DFT results

hybrid DFT (HSE06) run on BeB2O4 (Cc) (remark: without LO-TO splitting) finished: maximum zone-center phonon frequency (no LO-TO splitting) = 1273 cm-1
hybrid DFT (HSE06) run on LiAl(CO3)2 (R-3) (remark: without LO-TO splitting) finished: maximum zone-center phonon frequency (no LO-TO splitting) = 1493 cm-1
r²SCAN+D4 run on boron oxyfluoride (Pmn2_1) (remark: without LO-TO splitting) finished: maximum zone-center phonon frequency (no LO-TO splitting) = 1367 cm-1
r²SCAN+rVV10 run on kyawthuite (bismuth antimonate) (remark: without LO-TO splitting) finished: maximum zone-center phonon frequency (no LO-TO splitting) = 776 cm-1 [expt.: highest zone-centre phonon = 783 cm⁻¹ (powder, Raman)]
r²SCAN+U run on delafossite CuCoO2 (remark: without LO-TO splitting) finished: maximum zone-center phonon frequency (no LO-TO splitting) = 741 cm-1
DFT (r2SCAN) run on BaAc2Si2O8 (R-3m) (remark: without LO-TO splitting) finished: maximum zone-center phonon frequency (no LO-TO splitting) = 895 cm-1
DFT-PBEsol run on fergusonite gadolinium niobate (remark: without LO-TO splitting) finished: maximum zone-center phonon frequency (no LO-TO splitting) = 791 cm-1
PBEsol+U run on ferrous chloride (C2/m) (remark: relaxed again into space group R-3m; without LO-TO splitting) finished: maximum zone-center phonon frequency (no LO-TO splitting) = 267 cm-1
hybrid DFT (HSE06) run on beryllium carbonate (Ama2) (remark: without LO-TO splitting) finished: maximum zone-center phonon frequency (no LO-TO splitting) = 1732 cm-1
DFT (r2SCAN) run on Li3Al3O2(CN2)4 (P-3m1) (remark: without LO-TO splitting) finished: maximum zone-center phonon frequency (no LO-TO splitting) = 2355 cm-1
r²SCAN+rVV10 run on NaBiTi2O6 (Cmc21) (remark: without LO-TO splitting) finished: maximum zone-center phonon frequency (no LO-TO splitting) = 878 cm-1
hybrid DFT (HSE06) run on ordered Ba0.5Sr0.5ZrO3 (I-42m) (remark: without LO-TO splitting) finished: maximum zone-center phonon frequency (no LO-TO splitting) = 806 cm-1
hybrid DFT (HSE06) run on RbAcS2 (P63/mmc) (remark: without LO-TO splitting) finished: maximum zone-center phonon frequency (no LO-TO splitting) = 253 cm-1